DFT results

Crystal  Symmetry  System  Theory  Remark  Result  measured
Sr2SnNbO6  P4/mmm  -  SevenNet-0 (machine-learned potential)  without LO-TO splitting  highest optical phonon frequency at Γ 617 cm-1  -
Zn$_{2}$SSe  R3m, #160  -  SevenNet-0 (machine-learned potential)  -  bulk modulus B 64 GPa  -
Sn2GeTe3  P-3m1  +2.4% shear strain between [1-100] and [0001]  PBEsol  -  mean distance to the closest neighbouring atom 3.018 Å; minimum first-shell coordination distance d$_{min}$ of Ge 2.948 Å; distance from germanium to the furthest atom in its first coordination sphere 2.992 Å  -
LiTaO$_{3}$  R-3c, #167  (0001) in-plane biaxial strain of +4.5%, no out-of-plane cell relaxation  r2SCAN  -  direction-averaged hole mass m$_{h}$ (harmonic mean) 2.305 m_e; mean in-plane stress σ$_{∥}$ (positive = tensile) 12.98 GPa  -
La$_{2}$YAlO$_{6}$  C2/m, #12  at the lattice parameters of La$_{2}$ScAlO$_{6}$  r2SCAN  -  direction-averaged hole mass m$_{h}$ (harmonic mean) 1.361 m_e  -
BAs  P63/mmc  -  r2SCAN+rVV10  -  cell volume per atom 18.4 Å³ per atom  BAs (F-43m): volume = 13.63 Å³/atom (diffraction)
Pb2ZrTiO6  P4/mmm  -  PBE+rVV10L+U  -  direction-averaged hole mass m$_{h}$ (harmonic mean) 0.457 m_e  -
CoNiSi$_{4}$  P4/nmm, #129  +1.8% shear deformation between [001] and [100]  GFN1-xTB (tight binding)  -  E(ε) − E(0) 0.285 meV atom⁻¹; tangential stress 0.505 GPa  -